BeIn₂P₂S (P6̄m2) by r2SCAN → density 4.047 g/cm³, mean distance to the nearest neighbour 2.339 Å, lattice constant a 4.029 Å, lattice constant c 9.712 Å, mean distance from the In site to its 6 nearest neighbours 2.748 Å
rock-salt hafnium(III) nitride (Fm3̄m) by PBEsol (remark: doubtful) → bulk modulus 286 GPa; vs measured: bulk modulus = 260 GPa